First-principles data

DFT-PBEsol gives hexagonal CuTaSn [P6$_{3}$/mmc] a lowest zone-center optical phonon frequency (negative if imaginary) of 77.04 1/cm. r2SCAN+D3(BJ) predicts that ordered Sc2S0.5Se0.5Te2 [Pm, monoclinic] has a lowest zone-center optical phonon frequency (negative if imaginary) of 61.23 1/cm. DFT-PBEsol gives trigonal CsLiZnO$_{2}$ [P3m1] a lowest zone-center optical phonon frequency (negative if imaginary) of 62.40 1/cm, an average high-frequency dielectric constant of 4.310, a direction-averaged lattice contribution to the thermal conductivity at room temperature of 3.612 W/mK, a κ$_{L}$ perpendicular to c at room temperature of 4.169 W/mK, a κ$_{L}$ along the c axis at room temperature of 2.499 W/mK and a κ$_{l}$,avg (300 K, no isotope scattering) of 3.625 W/mK. DFT (r2SCAN) predicts that tetragonal HfRh$_{2}$Co [P4/mmm] has a lowest zone-center optical phonon frequency (negative if imaginary) of 131.8 1/cm. PET-MAD-S 1.6 (machine-learned potential) predicts that RbSnGaF6 [P1] (remark: doubtful) has a lowest zone-center optical phonon frequency (negative if imaginary) of 29.01 1/cm. PET-OMAD-S (machine-learned potential) predicts that rhombohedral ordered SnS$_{0.25}$Te$_{0.75}$ [R$\bar{3}$m] (under uniaxial strain of +2% in the [11$\bar{2}$0] direction) has a lowest zone-center optical phonon frequency (negative if imaginary) of -27.43 1/cm. HSE06+D3(BJ) predicts that trigonal Mo$_{3}$PtS$_{7}$Te [P3m1] has a lowest zone-center optical phonon frequency (negative if imaginary) of 24.20 1/cm. PET-OMat-S (machine-learned potential) predicts that trigonal Cd$_{3}$Hg$_{3}$S$_{2}$Se$_{4}$ [P3m1] has a lowest zone-center optical phonon frequency (negative if imaginary) of 18.13 1/cm, a direction-averaged lattice contribution to the thermal conductivity at room temperature of 1.073 W/mK, a κ$_{L}$ perpendicular to c at room temperature of 1.181 W/mK, a κ$_{L}$ along the c axis at room temperature of 0.858 W/mK and a κ$_{l}$,avg (300 K, no isotope scattering) of 1.080 W/mK. PET-MAD-S 1.6 (machine-learned potential) predicts that monoclinic Sr$_{2}$Ag$_{3}$In [Cm] (at 2 gigapascals) has a lowest zone-center optical phonon frequency (negative if imaginary) of 62.15 1/cm. PET-OMAD-S+D3(BJ) (machine-learned potential) gives orthorhombic ZrSe$_{5}$ [Cmcm] a lowest zone-center optical phonon frequency (negative if imaginary) of 22.67 1/cm. DFT-PBEsol gives Sc2O3 [R-3] a lowest zone-center optical phonon frequency (negative if imaginary) of 191.9 1/cm, a direction-averaged lattice contribution to the thermal conductivity at room temperature of 10.67 W/mK, a κ$_{L}$ perpendicular to c at room temperature of 12.18 W/mK, a κ$_{L}$ along the c axis at room temperature of 7.653 W/mK and a κ$_{l}$,avg (300 K, no isotope scattering) of 10.68 W/mK. Measurements on Sc2O3 (Ia-3) find a thermal conductivity of 17 W/(m K) (polycrystal, 300 K) and a thermal conductivity of 16.5 W/(m K) (undoped). r2SCAN+rVV10 predicts that trigonal PtTi$_{2}$S$_{3}$Se$_{3}$ [P3m1] (in the unit cell of PtZr$_{2}$S$_{3}$Se$_{3}$) has a lowest zone-center optical phonon frequency (negative if imaginary) of 18.88 1/cm. DFT-PBEsol predicts that trigonal HfW$_{2}$C$_{3}$ [P$\bar{3}$m1] has a lowest zone-center optical phonon frequency (negative if imaginary) of 73.44 1/cm. DFT-PBEsol gives Ti2Co2Al [Immm] a lowest zone-center optical phonon frequency (negative if imaginary) of 117.4 1/cm. PET-OMat-S+D3(BJ) (machine-learned potential) predicts that rhombohedral ScBi$_{3}$Se$_{6}$ [R3m] has a lowest zone-center optical phonon frequency (negative if imaginary) of 17.21 1/cm. DFT-PBEsol predicts that trigonal Hg$_{3}$Mg$_{3}$Se$_{5}$Te [P3m1] has a lowest zone-center optical phonon frequency (negative if imaginary) of 16.07 1/cm. DFT (r2SCAN) predicts that ilmenite-type magnesium metagermanate has a lowest zone-center optical phonon frequency (negative if imaginary) of 204.4 1/cm, an average high-frequency dielectric constant of 3.379, a directionally averaged long-wavelength refractive index of 1.838 and a birefringence (n$_{e}$ − n$_{o}$) of -0.081. Measurements on MgGeO3 (phase not stated) find a refractive index of 1.741 (at 589 nm, least principal value). DFT-PBEsol gives rhombohedral ordered Sn$_{0.5}$Ge$_{0.125}$Si$_{0.375}$ [R3m] (+4.5% [1$\bar{1}$00]/[0001] shear strain) a lowest zone-center optical phonon frequency (negative if imaginary) of 26.42 1/cm. DFT (r2SCAN) predicts that orthorhombic Ga$_{2}$Al$_{3}$P$_{4}$As [Imm2] (at 4 gigapascals) has a lowest zone-center optical phonon frequency (negative if imaginary) of 79.94 1/cm. MACE-MPA-0 (machine-learned potential) predicts that trigonal AgScMnCl$_{6}$ [P312] (in the unit cell of KScMnCl$_{6}$) (remark: doubtful: it relaxed to a cell whose proportions differ from the given one's by over 8%) has a lowest zone-center optical phonon frequency (negative if imaginary) of -85.00 1/cm. PET-MAD-S 1.6 (machine-learned potential) gives tetragonal HfNbSn [I4/mmm] a lowest zone-center optical phonon frequency (negative if imaginary) of 63.09 1/cm. HSEsol predicts that tetragonal TaCu$_{2}$ [I4/mmm] has a lowest zone-center optical phonon frequency (negative if imaginary) of 143.7 1/cm. BEEF-vdW gives β1-trinickel silicide (+6.75% [110]/[001] shear strain) a lowest zone-center optical phonon frequency (negative if imaginary) of 171.6 1/cm. DFT-PBEsol predicts that trigonal NbTaSi$_{2}$C$_{4}$ [P3m1] has a lowest zone-center optical phonon frequency (negative if imaginary) of 74.89 1/cm. DFT-PBEsol gives tetragonal SrC2 [I4/mmm] (+1% biaxial strain in the (100) plane) a lowest zone-center optical phonon frequency (negative if imaginary) of 193.2 1/cm. DFT-PBEsol gives rhombohedral SrVF$_{6}$ [R$\bar{3}$m] ((11$\bar{2}$0) plane strained biaxially by +1%) a lowest zone-center optical phonon frequency (negative if imaginary) of 12.10 1/cm. DFT (LDA) gives trigonal HgZn$_{2}$S$_{2}$Te [P3m1] a lowest zone-center optical phonon frequency (negative if imaginary) of 31.96 1/cm. DFT-PBEsol gives trigonal BaLaNi$_{2}$Bi$_{2}$ [P$\bar{3}$m1] a lowest zone-center optical phonon frequency (negative if imaginary) of 19.65 1/cm. MACE-MPA-0 (machine-learned potential) predicts that orthorhombic Ti$_{4}$N$_{3}$ [Cmmm] (under uniaxial strain of -1.5% in the [010] direction) has a lowest zone-center optical phonon frequency (negative if imaginary) of 187.1 1/cm. HISS gives triclinic zinc metasilicate [P$\bar{1}$] a lowest zone-center optical phonon frequency (negative if imaginary) of 84.87 1/cm. DFT-PBEsol gives tetragonal ordered HgS$_{0.8}$Te$_{0.2}$ [I$\bar{4}$m2] a lowest zone-center optical phonon frequency (negative if imaginary) of 12.62 1/cm, a direction-averaged lattice contribution to the thermal conductivity at room temperature of 0.572 W/mK, a κ$_{L}$ perpendicular to c at room temperature of 0.627 W/mK and a κ$_{l}$,avg (300 K, no isotope scattering) of 0.573 W/mK. MACE-MPA-0 (machine-learned potential) gives cubic IrRhZnGa [F$\bar{4}$3m] ((110) plane strained biaxially by -3%) a lowest zone-center optical phonon frequency (negative if imaginary) of 157.2 1/cm.